Computed values

[DFT-r2SCAN] TaNb7C4N4 (space group C2): DOS within ~0.4 eV of EF = 0.513 states/eV per atom
[DFT-r2SCAN] Ti3Hf2C2N3 (space group Imm2), +1% biaxial strain in the (001) plane: mean atomic volume = 10.9 A^3/atom
[DFT-PBE] SnTe (space group P-6m2): ρ = 6.214 g/cm3, average nearest-neighbor distance = 3.228 angstrom, a = 4.269 angstrom, unit cell dimension c = 4.171 angstrom, mean distance between the tin site and the 6 closest atoms = 3.228 angstrom [experiment: SnTe (NaCl type, Fm-3m): density = 6.43 g/cm³]
[DFT-PBEsol] Co4NiGe (space group P-6m2), at 5 GPa: total magnetic moment per atom = 0.85 μB per atom
[rev-vdW-DF2] Bi4Se3Te3 (space group P2/m) (remark: doubtful: the gap is so narrow that the bands may be inverted): average electron effective mass = 0.09 m0
[DFT-PBE] dimagnesium silicate (Mg2SiO4) (space group C2/m), under 7.5 GPa pressure: mean atomic volume = 10.4 A^3/atom [experiment: Mg2SiO4 (Pnma) at ambient pressure: volume = 10.34 Å³/atom (296 K, diffraction)]
[DFT-PBEsol] MnP-type FeAs (space group Pnma): a = 5.383 angstrom, b = 3.220 angstrom, unit cell dimension c = 5.962 angstrom, ρ = 8.406 g/cm3, average nearest-neighbor distance = 2.304 angstrom [experiment: a = 5.44, b = 3.371, c = 6.026 Å (diffraction, on the paper's own axes), density = 7.85 g/cm³ (orthorhombic)]
[DFT-HSE06] LaLuSc2O6 (space group P-3m1), -0.5% biaxial strain in the (0001) plane: calculated direct band gap = 4.856 eV